Computed values

r²SCAN gives LiRuF<sub>6</sub> (space group No. 149) (+3% biaxial strain in the (11-20) plane, other dimensions held) (remark: without LO-TO splitting) a highest zone-center phonon frequency of 646 cm-1.
r²SCAN predicts that GdCuMnGe<sub>2</sub> (space group No. 119) (-2.4% biaxial strain in the (100) plane) (remark: without LO-TO splitting) has a highest zone-center phonon frequency of 279 cm-1.
r²SCAN gives ordered Ga<sub>0.25</sub>Al<sub>0.75</sub>P<sub>0.25</sub>As<sub>0.75</sub> (space group No. 38) (remark: without LO-TO splitting) a highest zone-center phonon frequency of 410 cm-1.
GGA-PBEsol predicts that WAl<sub>5</sub> (space group No. 155) (+2.4% uniaxial strain along [1-100]) (remark: without LO-TO splitting) has a highest zone-center phonon frequency of 404 cm-1.
PET-MAD-S 1.6 (machine-learned potential) gives Cu<sub>2</sub>HgPbSSe<sub>3</sub> (space group No. 8) (remark: without LO-TO splitting) a highest zone-center phonon frequency of 275 cm-1.
r²SCAN predicts that V<sub>5</sub>Pd (space group No. 65) (-1.5% uniaxial strain along [001]) (remark: without LO-TO splitting) has a highest zone-center phonon frequency of 295 cm-1.
WC predicts that MgZr3N (space group Pm-3m) (remark: without LO-TO splitting) has a highest zone-center phonon frequency of 541 cm-1.
SevenNet-0 (machine-learned potential) gives Pb4SbBiO (space group I4mm) (remark: doubtful: it relaxed to a cell whose proportions differ from the given one's by over 8%; without LO-TO splitting) a highest zone-center phonon frequency of 297 cm-1.
HSE predicts that β1-Cu<sub>3</sub>Al (-1.5% uniaxial strain along [111]) (remark: without LO-TO splitting) has a highest zone-center phonon frequency of 299 cm-1.
r²SCAN gives Sr<sub>2</sub>Sn (space group No. 225) (remark: without LO-TO splitting) a highest zone-center phonon frequency of 113 cm-1.
GGA-PBEsol gives galena (PbS) (space group Fm-3m) (+2% biaxial strain in the (111) plane) (remark: without LO-TO splitting) a highest zone-center phonon frequency of 76 cm-1. As measured, unstrained PbS (Fm-3m) has a highest zone-centre phonon of 65 cm⁻¹ (at 300 K).
GGA-PBEsol predicts that Ag<sub>5</sub>Sn (space group No. 155) (remark: without LO-TO splitting) has a highest zone-center phonon frequency of 166 cm-1.